Calculations on Mn2N (space group P-31m) (spins up-up-down) with AM05 (remark: doubtful: it includes the strain energy of another functional's geometry) yield a relative total energy (ferromagnetic start = 0) of -12.51 meV per Mn atom. Calculations on InGa2BSb4 (space group No. 160) (P = 1 GPa) with DFT (LDA) yield a DOS near EF (about ±0.2 eV) of 0.069 states/eV per atom. Calculations on Ti2Co3Al (space group No. 123) (-1.5% isotropic strain within the (001) plane) with MACE-MPA-0 (machine-learned potential) yield an E(ε) − E(0) of 3.808 meV atom⁻¹ and an average in-plane normal stress (+ tensile, − compressive) of -3.026 GPa. With DFT-r2SCAN, we obtain for Ti2CGe MAX phase (space group No. 194) a calculated band gap of 0.00 eV. In the lab, it shows a band gap of 0 eV (a metal, no gap). With DFT-PBEsol, we obtain for Fe4Ti3Si (space group No. 229) (P = 15 GPa) a DOS near EF (about ±0.2 eV) of 0.179 states/eV per atom. With PET-MAD-S 1.6 (machine-learned potential), we obtain for Ba2GaBi2 (space group No. 36) a ΔEf of -0.85 eV per atom. Calculations on W2SeTe3 (space group Pm) (+2.25% biaxial strain in the (001) plane) with r2SCAN+D3(BJ) yield an a-axis lattice constant of 6.397 angstrom, a unit cell dimension b of 3.508 angstrom, a cell length c of 6.860 angstrom, a density ρ of 8.948 g/cm3, a mean NN distance of 2.661 angstrom and a shortest bond length from W to its first coordination sphere of 2.522 angstrom. Calculations on TiCo6Al6 (space group No. 71) (+1% isotropic strain within the (001) plane) with DFT-PBEsol yield a volume of 12.6 Å^3/atom. With optB86b-vdW, we obtain for Ag5Sn2 (space group No. 123) a volume of 20.4 Å^3/atom. With LAK, we obtain for Tl2NbO3F (space group I4mm) (-1.5% uniaxial strain along [100]) (remark: doubtful) an average electron effective mass of 0.51 m_0. Calculations on Co2PtNi (space group Pmma) (at 2 GPa) with DFT-PBEsol yield a longest Ni–X distance (X = first-shell neighbor) of 2.679 angstrom and a volume strain εV of -0.799 %. Calculations on Fe6CoSi7 (space group No. 123) with DFT-HSE06 yield a magnetic moment per atom of 0.07 μB/atom. With DFT-PBEsol, we obtain for Ru3Ni7 (space group No. 12) (with the lattice vectors of Fe3Ni7) a DOS near EF (about ±0.2 eV) of 1.572 states/eV per atom. Calculations on Sb4GaN4As (space group No. 119) with DFT-PBEsol yield a volume of 17.8 Å^3/atom. With PBEsol+D3(BJ), we obtain for hexagonal La2O3 (space group No. 164) (+4.5% shear, axes [1-100] and [0001]) (remark: doubtful) a directionally averaged hole effective mass (harmonic mean) of 1.436 m_0. Calculations on SrAu2GeS2Se2 (space group No. 18) (ordering with P21212 symmetry, 46% of pairs unlike) with DFT-r2SCAN yield a volume of 26.8 Å^3/atom.